Calculated properties

| Compound | Space group | System | Theory | Result | observed |
|---|---|---|---|---|---|
| hexagonal gallium monophosphide | - | - | r²SCAN | calculated smallest valence-to-conduction band separation at the same k-point 1.73 eV | GaP (P63mc): band gap 2.19 eV (nanostructure, film, 10 K, photoluminescence excitation) |
| hexagonal Bi2Ge2Te5 | - | - | rev-vdW-DF2 | volume 31 Å³/atom | - |
| Nb3Ir | Pm-3n | (111) surface | r²SCAN | surface energy per unit area 2.9 J m-2 | - |
| silver tin antimonide (AgSn2Sb3) | No. 9 | - | r²SCAN | enthalpy of formation 0.0 eV atom⁻¹ | - |